compound	symmetry	system	functional	remark	result	measured
PdPtGeSi	No. 99	-	SevenNet-l3i5 (machine-learned potential)	doubtful: it relaxed to a cell whose proportions differ from the given one's by over 8%	ΔH_f -0.43 eV/atom	-
HfSnO4	No. 65	in the unit cell of GeSnO4	HSE06	-	theoretical minimum direct energy gap 5.065 eV	-
ordered In0.75Ga0.25N	No. 6	biaxial ε_∥ = +1%, (001) plane	r2SCAN	-	total energy per atom referenced to zero strain 2.090 meV per atom; average in-plane stress (σ_xx + σ_yy)/2 (tensile > 0) 2.474 GPa	-
zincblende CdS	No. 216	[001] axis strained uniaxially by +1%	r2SCAN	-	total energy per atom referenced to zero strain 0.174 meV per atom; longitudinal stress in uniaxial tension (+) or compression (−) 0.272 GPa	-
NbW2Mo	No. 10	biaxial ε_∥ = +1%, (001) plane	TPSS	-	DOS within ~0.2 eV of E_F 0.424 states/eV per atom; average electron speed at the Fermi level 7.525 10⁵ m/s	-
wurtzite GaAs	-	-	LDA	without LO-TO splitting	ω_max(Γ) 275 1/cm	GaAs (P63mc): highest zone-centre phonon = 267 cm⁻¹ (nanostructure, Raman scattering at room temperature)
Ta2O5	No. 59	biaxial ε_∥ = -1.5%, (010) plane	PBE	-	longest center-to-vertex distance in the Ta coordination polyhedron 2.250 Å; relative change in the (010) interplanar spacing 1.135 %	-
NiMg	No. 221	-	PBEsol	-	DOS within ~0.2 eV of E_F 0.628 states/eV per atom	-
RuCoNi2Si8	No. 10	-	LDA	-	lowest zone-center optical phonon frequency (negative if imaginary) 81.44 1/cm	-
MoNbCrN3	No. 44	-	PBEsol	-	DOS within ~0.2 eV of E_F 0.459 states/eV per atom; spin polarization P close to the Fermi level 26.96 %; largest atomic spin magnetic moment 2.490 μ_B	-
HfWSbP	No. 44	biaxial ε_∥ = -2.4%, (001) plane	PBEsol	-	theoretical energy band gap 0.00 eV	-
Zr2Nb3N5	No. 187	-	PET-OMat-S (machine-learned potential)	-	volume 11.6 Å3/atom	-
Al	Fm-3m	-	PBE	-	density 2.724 g/cc; avg. NN distance r_NN 2.855 Å; cell parameter a 4.037 Å; average distance from the Al site to its 12 nearest neighbors 2.855 Å	density = 2.7 g/cm³ (cast), a = 4.05 Å (298 K, 99.996% purity)
2H-WSe2	-	-	B3PW91	-	theoretical minimum direct energy gap 2.609 eV	smallest direct gap = 1.69 eV (as the energy of the A exciton, extrapolated to 0 K, by reflectance contrast spectroscopy, on a flake 20 nm thick)
ordered CuIn0.5Al0.5Se2	No. 164	-	PBEsol	-	bulk elastic modulus 58 GPa	-
Al3Ni2	No. 123	-	PBE	doubtful	ΔH_f -0.51 eV/atom	Al3Ni2 (P-3m1): formation enthalpy = -67.5 kcal/mol (298 K)
WSTe	No. 187	biaxial ε_∥ = -1.2%, (0001) plane	PBE+D3(BJ)	without LO-TO splitting	ω_max(Γ) 410 1/cm	-
PbGe2SiO8	No. 156	-	SevenNet-0 (machine-learned potential)	-	volume 23.0 Å3/atom	-
Fe3GaB	No. 221	spin polarisation off	WC	-	theoretical energy band gap 0.00 eV	-
ordered PtS0.75Se1.25	No. 156	-	rev-vdW-DF2	-	DOS within ~0.4 eV of E_F 0.256 states/eV per atom	-
In6PNAs2Sb2	No. 8	-	r2SCAN	-	theoretical energy band gap 0.00 eV	-
TiSeTe	-	ultrathin sheet	LDA	-	work function φ 5.07 eV	-
SnSi7	P3m1	-	PBEsol	-	DOS within ~0.2 eV of E_F 0.102 states/eV per atom	-
CuSbS2	No. 62	-	r2SCAN+rVV10	-	theoretical minimum direct energy gap 1.193 eV	smallest direct gap = 1.6 eV (300 K, optical absorption)
face-centered cubic Co	-	-	revPBE	-	DOS within ~0.2 eV of E_F 1.183 states/eV per atom; average electron speed at the Fermi level 3.707 10⁵ m/s; spin polarization P close to the Fermi level -74.28 %; G_VRH 94.18 GPa; Young's modulus E in the Hill approximation 245.4 GPa; elastic modulus C11 280.6 GPa	Young's modulus = 199.7 GPa (β (fcc), 298 K), C11 = 225 GPa (298 K); Co (P63/mmc): shear modulus = 79 GPa
ScInSb2Te6	-	sheet	MS2	doubtful	conduction band minimum below the vacuum level 4.67 eV	-
RuFe2Pd	No. 123	-	PBEsol	doubtful	total magnetic moment per atom 0.00 μ_B/atom	-
Pt2Se3Te	P3m1	-2.4% biaxial strain in the (0001) plane, other dimensions held	LDA	-	theoretical energy band gap 0.00 eV	-
ordered W0.5Mo0.5S1.5Se0.5	No. 156	biaxial ε_∥ = +1.5%, (0001) plane	GFN1-xTB (tight binding)	-	volume 18.2 Å3/atom	-
La4Zr3O12	No. 148	-	SCAN	-	m_e* 1.88 m_0	-
IrSe2	No. 164	biaxial ε_∥ = +2.4%, (0001) plane	PBE+D3(BJ)	-	electronic density of states at the Fermi level N(E_F) 0.660 states/eV per atom; average electron speed at the Fermi level 3.985 10⁵ m/s; total energy per atom referenced to zero strain 13.80 meV per atom; average in-plane stress (σ_xx + σ_yy)/2 (tensile > 0) 4.610 GPa	-
GeSiO4	C2	-2.4% biaxial strain in the (001) plane	GLLB-SC	-	theoretical minimum direct energy gap 7.441 eV	-